How well do first-principles methods describe Na3SbS3 (P213)?

### Highest zone-center phonon (calculated without LO-TO splitting)
| source | value | notes |
|---|---|---|
| experiment | 334 cm⁻¹ | powder, FT-Raman |
| DFT-r2SCAN | 349 cm⁻¹ | calculated |
| r²SCAN+rVV10 | 350 cm⁻¹ | calculated |